## chromium(III) chloride, two-dimensional (2D) nanosheet
MS2 results
max. atomic spin moment m_s: 2.694 μ_B

## hexagonal Mn₂BiCl in P6̄m2
PBE+rVV10L results
max. atomic spin moment m_s: 4.034 μ_B

## orthorhombic VPt₂Si₃ in Pmc2₁
PBE results
max. atomic spin moment m_s: 0.000 μ_B

## orthorhombic AgCdVO₄ in Pnma
r2SCAN results
max. atomic spin moment m_s: 0.000 μ_B

## triclinic Ca₅V₅O₁₄ in P1
PBE+U results
max. atomic spin moment m_s: 2.060 μ_B

## orthorhombic NiTi₂O₅ in Cmcm
r2SCAN results
max. atomic spin moment m_s: 1.670 μ_B

## orthorhombic K₂FeGe₂O₆ in C222₁
r2SCAN results
max. atomic spin moment m_s: 3.590 μ_B

## monoclinic NbTi₃O₈ in C2/m, under biaxial strain of +1.2% in the (001) plane
PBE results
max. atomic spin moment m_s: 0.182 μ_B
E_strained − E_unstrained: 2.633 meV/atom
mean in-plane stress σ_∥ (positive = tensile): 3.482 GPa

## tetragonal Sr₂MnSnO₆ in I4/m
PBEsol results
max. atomic spin moment m_s: 2.658 μ_B

## orthorhombic Rb₃CoSi₄ in Pmmn
PBE results
max. atomic spin moment m_s: 1.040 μ_B

## CaMn2Al2O7 in C2/c
PBE+U results
max. atomic spin moment m_s: 3.870 μ_B

## trigonal YbMn₂Sb₂ in P3̄m1, under biaxial strain of -3% in the (0001) plane
PBE results
max. atomic spin moment m_s: 3.382 μ_B
measured: unstrained YbMn2Sb2 (P-3m1): ordered moment = 3.6 μB (for Mn, give or take 0.1, by neutron diffraction)

## Na2VAlO4 in C2/m, spins ferromagnetic
HSE03 results
max. atomic spin moment m_s: 1.556 μ_B

## tetragonal KCa₂V₃O₁₀ in P4/mmm
PBE+U results
max. atomic spin moment m_s: 0.000 μ_B

## monoclinic ZnMnPO₅ in C2/c
PBE+U results
max. atomic spin moment m_s: 3.890 μ_B

## orthorhombic Gd₃Pd₂SiAs₂ in Cmcm
PBE+U results
max. atomic spin moment m_s: 6.930 μ_B

## rhombohedral MoSn₃S₈ in R3̄m, under biaxial strain of -3.6% in the (112̄0) plane
r2SCAN+rVV10 results
max. atomic spin moment m_s: 1.571 μ_B

## monoclinic ScVO₂F₂ in C2/c
r2SCAN results
max. atomic spin moment m_s: 1.880 μ_B

## monoclinic EuScMn₄P₄ in P2/m, uniaxial strain ∥ [010]: +0.8%
PBEsol results
max. atomic spin moment m_s: 6.352 μ_B
E_strained − E_unstrained: 0.316 meV/atom
uniaxial normal stress (compression negative): 1.025 GPa

## monoclinic InCrBr₃ in P2₁/c, under biaxial strain of -0.5% in the (001) plane
rev-vdW-DF2 results
max. atomic spin moment m_s: 3.642 μ_B
E_strained − E_unstrained: 0.136 meV/atom
mean in-plane stress σ_∥ (positive = tensile): -0.120 GPa

## cubic YFe₄Co₃O₁₂ in Im3̄
PBE+U results
max. atomic spin moment m_s: 4.290 μ_B

## tetragonal BaMnSb₂ in I4/mmm
PBEsol results
max. atomic spin moment m_s: 3.621 μ_B
measured: ordered moment = 3.95 μB (for Mn, at 4 K, by neutron diffraction, on a single crystal)

## triclinic Sr₃Ti₄V₂O₁₅ in P1
r2SCAN results
max. atomic spin moment m_s: 1.140 μ_B

## orthorhombic sodium iron trifluoride in Cmcm, ferromagnetic (010) planes stacked antiferromagnetically
PBE0 results
max. atomic spin moment m_s: 3.505 μ_B
measured: NaFeF3 (Pnma): ordered moment = 4.242 μB (for Fe, powder neutron diffraction)